DFT results

With r²SCAN, we obtain for Ti2PbBi (C2) a net moment of 0.00 μB per atom. With r²SCAN, we obtain for the (1 0 2) surface plane of Cu3Ga2Al2 (P4/mmm) a work function of 4.42 eV. With r²SCAN+rVV10, we obtain for CaY14HfON15 (P4mm) a net moment of 0.00 μB per atom. With HSE06, we obtain for Sr2Si5N8 (Pmn21) a calculated least direct gap of 4.54 eV. Measurements on it find a band gap of 4.68 eV (orthorhombic, powder, diffuse reflection spectroscopy).